[optPBE-vdW] AgAlTeSe [I212121]: GH = 14.93 GPa, Young's modulus E in the Hill approximation = 40.34 GPa, ω_max(Γ) of the simulation cell = 357.6 cm⁻¹, AgAlSe2–AgAlTe2 mixing energy (P-4m2 endmembers as reference) = 6.676 meV/atom, Hill-averaged Poisson ratio = 0.351, polycrystalline longitudinal elastic wave velocity vl = 3.618 km/s
[OFR2] AgMg4Pd2Rh [R-3m], neutral silver-on-palladium antisite (Ag_Pd), 32-atom cell: near-Fermi-level density of states (DOS, window half-width ≈ 0.4 eV) = 0.401 states/eV per atom
[LDA] ordered SnS0.5Se1.5 [Cm], ultrathin sheet, 1 layer: theoretical energy gap = 0.76 eV
[HSE06] Zr6AgIn [Pm-3], Ga substituting for In, 1 in 4: substitution energy E_sub = -0.28 eV
[BEEF-vdW] AsGa6Sb5 [C2], gallium-site silicon (Si_Ga) (next to 4 Sb), 1 in 24 (remark: doubtful: it includes the strain energy of another functional's geometry): substitution energy E_sub = 0.88 eV
[PBEsol] Cs4IrOS3 [P1] (remark: not the ground state): E_f = -0.87 eV/atom
[r²SCAN] AsNb5P5Ta [P1], arsenic-site lead (Pb_As), 1 in 4: substitution energy E_sub = 3.66 eV
[HSE06] CMo6N3Ti2 [C2], neutral oxygen interstitial defect (O_i), 36-atom cell: near-Fermi-level density of states (DOS, window half-width ≈ 0.4 eV) = 0.344 states/eV per atom
[r²SCAN] IrSn2 [Fm-3m], tin-site tungsten (W_Sn), 1 in 16: near-Fermi-level density of states (DOS, window half-width ≈ 0.4 eV) = 0.345 states/eV per atom
[HISS] Hf2SeTe3 [Pm], sheet, 3 layers (remark: doubtful): conduction band minimum below the vacuum level = 4.82 eV
[HSE06] RuCo2Al [Fm-3m], (110) surface, 6.1 Å film (remark: doubtful): vacuum work function = 4.76 eV
[SOGGA] ScTi3Ni8 [R3m]: near-Fermi-level density of states (DOS, window half-width ≈ 0.4 eV) = 1.170 states/eV per atom
[SevenNet-0 (machine-learned potential)] As4BaGa2MgSr [Cm]: atomic volume = 25.5 Å³/atom
[LDA] PRuY [P-62m], neutral ruthenium monovacancy (V_Ru), 27-atom cell: near-Fermi-level density of states (DOS, window half-width ≈ 0.4 eV) = 0.366 states/eV per atom
[r²SCAN] CsCuAs [C2/m], neutral Cu-on-As antisite, 36-atom cell: average outward displacement of the defect's nearest neighbors = 0.025 Å, maximum displacement of a host atom from its unrelaxed position = 0.093 Å
[r²SCAN] Ca3PbH2 [Cmcm]: atomic volume = 22.3 Å³/atom [experiment: volume 22.45 Å³/atom (296 K, diffraction)]
[HSE06] Cu4MnSc5 (101) [P4/mmm], 12.5 Å film (remark: doubtful: it includes the strain energy of another functional's geometry): E_surf = 1.57 J m⁻²
[HISS] chromium sulfide chloride [P3m1], ultrathin sheet, 2 layers: largest on-site spin moment = 3.048 μB
[SevenNet-0 (machine-learned potential)] Ag2Cu [P-3m1], silver-site lithium (Li_Ag) (site 1 of 3), 1 in 24: substitution energy E_sub = -0.60 eV
[SG4] Pb3S2Se [Immm], (010) surface, 12.0 Å film: ionization potential = 4.38 eV
[AM05] Ge2Si [P-3m1], neutral Li interstitial, 24-atom cell, Ge-rich (remark: doubtful: it includes the strain energy of another functional's geometry): energy of formation = 0.35 eV
[rVV10] VB2, (10-11) film, about 8 Å thick, with Ta for the outermost V: vacuum work function = 4.55 eV
[PBEsol] NbTa2, (10-10)-cut slab, about 12 Å thick ({211} on the underlying cubic axes): near-Fermi-level density of states (DOS, window half-width ≈ 0.2 eV) = 1.458 states/eV per atom
[r2SCAN+D3(BJ)] H3SBr [R3m], neutral S vacancy, 35-atom cell: average outward displacement of the defect's nearest neighbors = -0.305 Å, maximum displacement of a host atom from its unrelaxed position = 1.535 Å
[PET-OMat-S (machine-learned potential)] Al6C3N2 [R-3m], Mo substituting for Al (next to 3 C), 1 in 18: substitution energy E_sub = 2.07 eV
[PET-OMat-S (machine-learned potential)] Ta3W3C2N4 [P3m1], neutral Ta vacancy (site 1 of 3), 48-atom cell, from the pure elements: energy of formation = 1.95 eV
[r²SCAN] Nb2GaC [R-3m], Cd substituting for Ga, 1 in 7: near-Fermi-level density of states (DOS, window half-width ≈ 0.4 eV) = 0.428 states/eV per atom
[r²SCAN] ordered Sn0.25Ge0.75 [C2], neutral germanium monovacancy (V_Ge) (site 3 of 5), 36-atom cell: near-Fermi-level density of states (DOS, window half-width ≈ 0.4 eV) = 0.188 states/eV per atom
[SG4] Zr2InAl [Pmmm]: lowest optical-branch frequency at the BZ center (negative for an imaginary mode) = 102.5 cm⁻¹
[r2SCAN+D3(BJ)-ATM] Cd2ZnSe3 [Imm2], (010) surface, 12.6 Å film: conduction band minimum below the vacuum level = 4.17 eV
[r²SCAN] BBi2Pd6 [Fm-3m]: E_f = -0.23 eV/atom
[PBEsol] Ca2Mn2P2N [C2/m], (010) surface, 5.5 Å film: theoretical energy gap = 0.00 eV